Computed values

Calculations on orthorhombic LaFeO3 (space group Pnma) with B3LYP yield a theoretical least direct gap of 3.57 eV. Calculations on Ca₃Al₂Si₃O₁₂ (space group #230) with RPBE yield a static dielectric constant of 10.2. Experimentally, it has a static permittivity of 8.53 (grossular, 298 K). With hybrid DFT (HSE06), we obtain for half-Heusler HoNiSb a volume of 20.7 Å³ per atom. When HoNiSb (F-43m) is measured, the volume is 20.46 Å³/atom (diffraction). Calculations on ferroelectric NaNO₂ with HSEsol yield an elastic constant C33 of 67.1 GPa, an elastic constant C44 of 13.8 GPa and an elastic constant C66 of 11.3 GPa. With rev-vdW-DF2, we obtain for post-perovskite CaPtO₃ a volume of 11.5 Å³ per atom. As measured, it has a volume of 11.40 Å³/atom (diffraction). With r²SCAN+D3, we obtain for LiEuPSe₄ (space group #40) a volume of 25.0 Å³ per atom. With DFT (r2SCAN), we obtain for Bi₂WO₆ (space group #29) a theoretical least direct gap of 2.53 eV. With revTPSS, we obtain for CsTmZnTe3 (space group Cmcm) (remark: 4f levels left out) a theoretical least direct gap of 1.41 eV. With AM05, we obtain for Cu2MnAl Heusler alloy (space group Fm-3m) a spin moment of Mn of 3.23 μB. Experiment gives Cu2MnAl (Fm-3m) an ordered moment of 3.7 μB (for Mn, 77 K, neutron diffraction). With optB88-vdW, we obtain for CePt₂ (space group #227) (remark: in its own antiferromagnetic order) a net magnetic moment of 0.00 μB per atom. With hybrid DFT (HSE06), we obtain for RbTiO(AsO₄) (space group #33) a volume of 15.0 Å³ per atom. Experimentally, it has a volume of 14.89 Å³/atom (295 K, diffraction). With PBE0, we obtain for La5Ge3 (space group P63/mcm) a net magnetic moment of 0.11 μB per atom. Calculations on bixbyite In₂O₃ (space group #206) with MACE-MPA-0 (a learned potential that was trained on PBE), at its own relaxed structure and not DFT's yield a volume of 13.7 Å³ per atom. As measured, it has a volume of 12.94 Å³/atom (diffraction). With vdW-DF-cx, we obtain for hexagonal Sc₃In a longitudinal speed of sound of 5.16 km/s, a transverse speed of sound of 3.00 km/s and a Debye temperature of 352 K. When Sc3In (P63/mmc) is measured, the Debye temperature is 343 K (from elastic constants, sound velocity). Calculations on tetragonal TlS (space group #140) with HSE06+D3 yield a lattice constant a of 7.673 Å and a lattice constant c of 6.779 Å. Experiment gives it a = 7.81 Å (B37). With vdW-DF3-opt2, we obtain for AlSb (space group F-43m) a volume of 29.6 Å³ per atom. When AlSb (F-43m) is measured, the volume is 28.86 Å³/atom (diffraction).